Simulation summary

Compound; Symmetry; Case; Method; Remark; Result; measured
monoclinic CoFe3Ca2Si2P2; C2; -; r2SCAN meta-GGA; -; "mean bond length at the Co site for 4-fold coordination 2.229 Å; mean bond length at the Fe site for 4-fold coordination 2.212 Å"; -
tetragonal ordered TiIn0.5Ga0.5; P4/mmm; -; WC; -; "DOS near EF (about ±0.2 eV) 0.765 states/eV per atom; average Fermi velocity 3.226 10⁵ m/s"; -
CuPtF6; R-3; +2% uniaxial strain along [0001]; MS1; -; magnetic moment 0.12 μB per atom; -
Sr3Al2SnGe; Imm2; -; DFT (PBEsol); -; ΔEf -0.52 eV/atom; -
orthorhombic sulfur; Cmme; at 1.5 gigapascals; rVV10; -; mean atomic volume 22.7 Å³/atom; S (Fddd) at ambient pressure: volume 25.32 Å³/atom (diffraction)
orthorhombic ordered Sc0.75Ga0.25N; Cmmm; -1.5% (010) biaxial strain, out-of-plane dimension fixed; PET-OMAD-S (machine-learned potential); without LO-TO splitting; highest optical phonon frequency at Γ 701 1/cm; -
Ir2InSn; P4/mmm; -; HSE06 hybrid DFT; -; wavenumber of the lowest-lying optical phonon at the Brillouin zone centre (negative if imaginary) 65.38 1/cm; -
tetragonal ordered AlSb0.5As0.5; P4/mmm; -; PET-OMat-S (machine-learned potential); -; "C44 7.93 GPa; νH 0.357"; -
trigonal Nb2Ta2CN; P3m1; (11-20) in-plane biaxial strain of -2%; HSE06 hybrid DFT; -; mean atomic volume 13.2 Å³/atom; -
rhombohedral Bi2MgTe4; R-3m; shear strain of +3.6% between the [0001] and [1-100] directions; HSE06+D3(BJ); -; wavenumber of the lowest-lying optical phonon at the Brillouin zone centre (negative if imaginary) 30.18 1/cm; -
Hg2SiGeP4; I-4; -; r2SCAN meta-GGA; -; hole effective mass mh* harmonically averaged over directions 0.182 m0; -
tetragonal dizirconium silicide; I4/mcm; (001) in-plane biaxial strain of -1.6%; HSE06 hybrid DFT; without LO-TO splitting; highest optical phonon frequency at Γ 358 1/cm; -